First-principles data

According to r²SCAN+D3(BJ), TiHf2S6 in No. 12 has an electron band mass of 0.74 m₀.

At the r2SCAN level, HfC (0001) in No. 194 (film 4.6 angstroms in thickness) shows an E_vac − E_CBM of 2.72 eV.

At the PBE level, a neutral N-site vacancy (V_N) (site 2 of 8) in Ge3Si3N8 in No. 6 (supercell size: 28 atoms) shows an average outward relaxation of the first-neighbor shell around the defect of -0.065 Å and a maximum host-atom displacement Δr_max of 0.451 Å.

According to LDA, Li4GeO4 in Cmcm has a heat of formation of -2.22 eV/atom.

At the PBE level, CoAuAs2 (10-10) in No. 164 (film 10.0 angstroms in thickness) shows a γ_surf of 0.52 J/m^2.

At the PBEsol level, Ni2IrCoSi8 in No. 166 shows a θ_D from the mean sound velocity of 457.0 K.

At the PBEsol level, TiZrSi2 (010) in No. 26 (film 5.1 angstroms in thickness) shows a workfunction of 3.98 eV.

According to PBEsol, Au3Na in No. 225 has a heat of formation of -0.10 eV/atom.

At the r2SCAN level, Ti2Zr in No. 187 shows an average DOS within approximately ±0.4 eV of the Fermi level of 1.066 states/eV per atom.

At the PBE level, Se substituting for I (3-fold site) in orthorhombic BaI2 in Pnma (6.25% Se) shows a calculated largest gap near E_F of 2.242 eV and a calculated E_LUMO − E_HOMO of 0.788 eV.

According to PBEsol, Cu4OS (110) in No. 215 (film 6.4 angstroms in thickness) has an E_vac − E_CBM of 4.66 eV.

According to PBEsol, the (100) surface of PdSeS in Pca21 (11.4 Å film) has a γ_surf of 0.78 J/m^2.

According to PBE, a sheet of 1T-TiTe2 in P-3m1 (1 layer) has a calculated E_g of 0.00 eV. When bulk TiTe2 (P-3m1) is measured, the band gap is 0 eV (metallic, no gap).

At the PBEsol level, GaCuPtAs (11-20) in No. 156 (film 3.8 angstroms in thickness) shows a γ_surf of 0.97 J/m^2.

At the r²SCAN+rVV10 level, NiAs-type BiNi in P63/mmc shows an average DOS within approximately ±0.4 eV of the Fermi level of 0.595 states/eV per atom.

According to PBE, InSc4N5 (001) in No. 87 (film 6.8 angstroms in thickness) has an ionization energy of 3.94 eV.